{"formula": "double perovskite AgK₂SbCl₆", "xc": "PET-OMat-S (machine-learned potential)", "min. optical phonon freq. at Γ (imag. as negative) [cm⁻¹]": -58.98}
{"formula": "chromium(III) chloride", "case": "freestanding sheet", "xc": "r2SCAN meta-GGA", "IP [eV]": 7.7}
{"formula": "tetragonal Th₂SbO₂I", "sg": "P4mm", "xc": "DFT (PBEsol)", "min. optical phonon freq. at Γ (imag. as negative) [cm⁻¹]": 78.69}
{"formula": "tetragonal CuCaO₂", "sg": "P4/mmm", "xc": "r2SCAN meta-GGA", "DOS near EF (about ±0.2 eV) [states/eV per atom]": 0.166, "Fermi velocity averaged over the Fermi surface [10⁵ m/s]": 6.947}
{"formula": "monoclinic TiSi₂O₆", "sg": "C2", "case": "-1.6% biaxial strain in the (001) plane", "xc": "PET-MAD-S 1.6 (machine-learned potential)", "cell volume per atom [Å³/atom]": 14}
{"formula": "ZrTiO4", "sg": "Pmn21", "xc": "DFT (PBE)", "longest Zr–neighbour distance in the first coordination sphere [Å]": 2.129}
{"formula": "InGaAl2P3As", "sg": "Amm2", "case": "Amm2 order with 50% unlike pairs", "xc": "DFT-LDA", "remark": "doubtful: it includes the strain energy of another functional's geometry", "energy relative to the ordered Pmm2 structure [meV/atom]": 12.01}
{"formula": "trigonal ordered In₀.₅Ga₀.₅N", "sg": "P3m1", "xc": "GW (G0W0@PBE)", "theoretical band gap [eV]": 0.6, "lab value": "In0.5Ga0.5N (alloy, wurtzite, P63mc): band gap = 1.75 eV (film, 295 K, optical absorption)"}
{"formula": "CuAu-I ordered In₀.₅Ga₀.₅As", "sg": "P4̄m2", "xc": "r2SCAN meta-GGA", "theoretical min. direct gap [eV]": 0.328, "lab value": "In0.5Ga0.5As (alloy, F-43m): band gap = 0.75 eV"}
{"formula": "HgZnSiSe2S2", "sg": "P-4", "case": "-3% biaxial strain in the (110) plane", "xc": "DFT (PBEsol)", "elastic strain energy [meV/atom]": 12.83, "average in-plane stress (tensile positive) [GPa]": -2.953}
{"formula": "tetragonal In₂Zn", "sg": "I4/mcm", "case": "+0.8% uniaxial strain along [001]", "xc": "PBE+D3(BJ)", "DOS near EF (about ±0.2 eV) [states/eV per atom]": 0.394}
{"formula": "tetragonal Ni₃PtCo₃Fe", "sg": "P4̄m2", "case": "+0.8% uniaxial strain along [001]", "xc": "MACE-MPA-0 (machine-learned potential)", "elastic strain energy [meV/atom]": 0.412, "stress along the uniaxial loading direction (positive for tension) [GPa]": 1.426}